formula, symmetry, system, functional, remark, result, experiment
B3Al2P5, R3m, -, r2SCAN+rVV10, doubtful: it includes the strain energy of another functional's geometry, formation energy -0.30 eV per atom, -
Na4Mn4PAs3, P4mm, -, r2SCAN meta-GGA, -, largest spin moment on one atom 3.804 μB, -
Mo12Pt2AgAl, No. 10, -, DFT (PBEsol), -, density of states within about 0.4 eV of the Fermi level 0.837 states/eV per atom, -
CdHgZn2S4, No. 8, -3% biaxial strain in the (100) plane, Stillinger-Weber (force field), -, volume 21.5 Å³ per atom, -
InSc5N6, No. 187, -, MACE-MPA-0 (machine-learned potential), without LO-TO splitting, highest zone-center phonon frequency 620 cm⁻¹, -
zinc blende Si0.5Ge0.5, -, -, DFT-LDA, -, bulk modulus 86 GPa, -
Cd4SSe2Te, No. 6, -1.5% uniaxial strain along [010], HSE06@PBE, -, calculated band gap 0.88 eV, -
ordered Zr0.5Ti0.5H, No. 47, -, RPBE, -, lowest optical phonon at the zone centre (negative if imaginary) 160.2 cm⁻¹, -
BaFe2P2, I4/mmm, at 5 GPa, DFT (PBEsol), -, density of states within about 0.2 eV of the Fermi level 0.492 states/eV per atom, -
CdZn5S6, No. 156, -, PBE+D3, -, volume 20.5 Å³ per atom, -
IrCuAl, No. 156, -, DFT (PBEsol), -, formation energy -0.20 eV per atom, -
SnZnO2, P4mm, -, DFT-LDA, doubtful, hole mass (harmonic mean over directions) 1.055 m_e, -
SrCaGaTaO6, I-4, "+3.6% biaxial strain in the (001) plane, other dimensions held", PBE0@PBE, -, calculated band gap 6.59 eV, -
Mn3GaN, No. 221, spins alternating (111) planes, DFT (PBEsol), -, volume 10.5 Å³ per atom, Mn3GaN (Pm-3m): volume = 11.85 Å³/atom (diffraction)
WNbO4, Cmmm, at 10 GPa, AM05+U, -, density of states within about 0.2 eV of the Fermi level 0.472 states/eV per atom, -
ordered Hf0.5Ti0.5O, No. 166, at 10 GPa, DFT (PBE), -, density of states within about 0.2 eV of the Fermi level 0.592 states/eV per atom; mean Fermi velocity 4.223 10⁵ m/s, -
L12 LuAl3, No. 221, -, PW91, -, calculated band gap 0.00 eV, "band gap = 0 eV (a metal, no gap)"
K3Ca2SbO6, No. 70, +1.12% shear strain between [001] and [010], DFT (PBEsol), -, mean electron effective mass 0.44 electron masses, -
SnSi3Se8, P-4, -, WC, -, mean electron effective mass 0.40 electron masses, -
CuPt-ordered Ga0.5Al0.5As, No. 160, -, r2SCAN meta-GGA, without LO-TO splitting, highest zone-center phonon frequency 364 cm⁻¹, -
PdPt3Ge2Si2, No. 6, "+2.4% biaxial strain in the (001) plane, other dimensions held", DFT-LDA, -, density of states within about 0.2 eV of the Fermi level 0.276 states/eV per atom, -
Mo4S3Se3Te2, No. 156, -, PET-OMat-S+D3(BJ) (machine-learned potential), -, elastic constant C44 15.85 GPa; Poisson's ratio (Hill average) 0.247, -
GeSiCS, -, sheet, rev-vdW-DF2, -, calculated band gap 0.76 eV, -
wurtzite ZnO, No. 186, -, PET-MAD-S 1.6+D3(BJ) (machine-learned potential), -, volume 11.7 Å³ per atom, "volume = 11.90 Å³/atom (298 K, diffraction)"
ordered W0.5Mo0.5S2, No. 187, -, PBEsol+SOC, -, mean electron effective mass 0.53 electron masses, -
Ga2AlAs3, No. 156, -, r2SCAN meta-GGA, -, volume 22.8 Å³ per atom, -
ordered Sn0.125Si0.875C, No. 156, -, DFT (PBE), -, calculated band gap 0.60 eV, -
L12 PtNi3, No. 221, on the lattice of PtCu3, WC, doubtful, density of states within about 0.2 eV of the Fermi level 1.661 states/eV per atom; mean Fermi velocity 2.312 10⁵ m/s, -
HfSi2, No. 71, -, DFT (PBEsol), -, formation energy -0.44 eV per atom, -
HfSSe, No. 164, -, PET-OMat-S+D3(BJ) (machine-learned potential), -, elastic constant C44 15.70 GPa, -
HfPtSe4, No. 10, -, r2SCAN+rVV10, -, calculated band gap 0.21 eV, -
wurtzite AlN, No. 186, "+2.4% uniaxial strain along [0001], other dimensions held", PBE+D3(BJ), -, "energy relative to the unstrained cell 6.699 meV/atom; uniaxial stress, positive in tension 8.501 GPa", -